DFT results

At the HSE level, Ba2AuO2I (space group #12) shows a calculated band gap Eg of 3.3 eV.
According to HSE, KLaBe3O5 (space group P321) has a calculated band gap Eg of 1.6 eV.
According to r2SCAN+rVV10, Pb2PdBr6 (space group P21/c) has a calculated band gap Eg of 1.3 eV.
At the r²SCAN level, Sr2Pt2H (space group #59) shows a calculated band gap Eg of 0.0 eV.
At the r²SCAN level, Hf2Ti2MoSn3 (space group C2/m) shows a calculated band gap Eg of 0.0 eV.
When ZnTe (P63mc) is measured, the band gap is 2.3 eV (nanostructure, micro-photoluminescence of single nanowires at room temperature). According to HSE, hexagonal zinc telluride (space group #186) has a calculated band gap Eg of 2.3 eV.